{"formula": "Mg2Cd3ZnS6", "sg": "P2/m", "xc": "DFT (PBEsol)", "atomic volume [Å^3/atom]": 19}
{"formula": "ZnMn2SnO6", "sg": "R3", "case": "alternating spin-up and spin-down (0001) planes", "xc": "PBEsol+U", "remark": "doubtful: it includes the strain energy of another functional's geometry", "E − E_FM (FM-initialized reference) [meV per Mn atom]": 84.44}
{"formula": "GdCoGe3", "sg": "I4mm", "xc": "HSE06 hybrid DFT", "E_form [eV/atom]": -0.4}
{"formula": "bismuth-IV", "sg": "Cmce", "case": "-3% uniaxial deformation along [010]", "xc": "DFT (PBEsol)", "atomic volume [Å^3/atom]": 31, "experiment": "unstrained Bi (R-3m): volume 35.38 Å³/atom (diffraction)"}
{"formula": "Ag2MgCl2I2", "sg": "I4/mmm", "case": "at 1.5 GPa", "xc": "MACE-MPA-0 (machine-learned potential)", "atomic volume [Å^3/atom]": 27}
{"formula": "MnPtS2", "sg": "R-3m", "xc": "HSE06 hybrid DFT", "calculated bandgap [eV]": 0.0}
{"formula": "ScIn2AlN4", "sg": "I4/mmm", "xc": "MACE-MPA-0 (machine-learned potential)", "remark": "without LO-TO splitting", "top zone-centre optical mode [1/cm]": 520}
{"formula": "HFeOSe", "sg": "Pm", "xc": "revTPSS", "density of states N(E) averaged over approximately E_F ± 0.2 eV [states/eV per atom]": 0.336, "maximum local spin moment [μ_B]": 3.584}
{"formula": "In2GaAlAs4", "sg": "I-42m", "xc": "r2SCAN+SOC", "remark": "doubtful: it includes the strain energy of another functional's geometry", "E_form [eV/atom]": -0.5}
{"formula": "RuO4", "sg": "C2/c", "case": "+1.5% uniaxial strain along [100], other dimensions held", "xc": "HSE06+D3(BJ)", "calculated E_g^dir [eV]": 3.588, "median photon energy of the optical transitions [eV]": 6.343}
{"formula": "PbSi4O9", "sg": "P-6c2", "xc": "TM", "E_form [eV/atom]": -2.6}
{"formula": "γ-titanium aluminide", "sg": "P4/mmm", "case": "+0.5% uniaxial deformation along [001]", "xc": "DFT (PBEsol)", "atomic volume [Å^3/atom]": 16}
{"formula": "HfTaNb2Ni4Si8", "sg": "I4mm", "case": "spins alternating (110) planes", "xc": "DFT (PBEsol)", "density of states N(E) averaged over approximately E_F ± 0.4 eV [states/eV per atom]": 0.582, "near-E_F spin polarization [%]": -1.53, "maximum local spin moment [μ_B]": 0.078, "total energy relative to the FM-initialised calculation [meV per Ni atom]": 0.00}
{"formula": "germanium tetrabromide (GeBr4)", "sg": "I-42m", "case": "at 4.5 gigapascals", "xc": "RS-DDH", "calculated E_g^dir [eV]": 4.566}
{"formula": "Mg3CrN4", "sg": "C2/m", "xc": "DFT (PBEsol)", "atomic volume [Å^3/atom]": 12}
{"formula": "In4Al2Sb3As3", "sg": "P-4m2", "xc": "DFT-LDA", "calculated bandgap [eV]": 0.0}
{"formula": "Rh5Al3", "sg": "Cmmm", "xc": "HSE12", "density of states N(E) averaged over approximately E_F ± 0.2 eV [states/eV per atom]": 0.284}
{"formula": "Fe3Pt4In", "sg": "Pmmm", "case": "in the unit cell of Fe3Pt4Al", "xc": "r2SCAN meta-GGA", "net magnetic moment μ [μ_B/atom]": 1.3}
{"formula": "ZrFeCo4", "sg": "F-43m", "xc": "DFT (PBEsol)", "atomic volume [Å^3/atom]": 12}
{"formula": "CrPt5P", "sg": "P4/mmm", "case": "parallel (FM) spin order", "xc": "DFT (PBEsol)", "cell parameter a [Å]": 3.889, "unit cell dimension c [Å]": 6.836, "D_calc [g/cm^3]": 17.00, "average distance from each atom to its closest neighbor [Å]": 2.516}
{"formula": "BaAu4Se3", "sg": "Cmcm", "xc": "optPBE-vdW", "density of states N(E) averaged over approximately E_F ± 0.4 eV [states/eV per atom]": 0.243}
{"formula": "CrMo3", "sg": "Fm-3m", "case": "at 5 gigapascals", "xc": "DFT (PBEsol)", "atomic volume [Å^3/atom]": 14}
{"formula": "V3Ta2Al", "sg": "P4/mmm", "case": "in the unit cell of V3W2Al", "xc": "r2SCAN meta-GGA", "bulk modulus B_0 [GPa]": 219}
{"formula": "TaNb2MoS8", "sg": "P-6m2", "xc": "vdW-DF-cx", "density of states N(E) averaged over approximately E_F ± 0.4 eV [states/eV per atom]": 0.537}